DFT results

r2SCAN+D3(BJ) predicts that C$_{14}$F$_8$S$_2$ (P2$_1$/c) has a cell volume per atom of 12.9 Å3/atom. vdW-DF-cx predicts that selenium (P4$_2$/mnm) (remark: doubtful: the k-mesh, or the interpolation on it, may be too coarse) has a cell volume per atom of 25.7 Å3/atom. Measurements on Se (P21/c) find a volume of 30.28 Å³/atom (diffraction).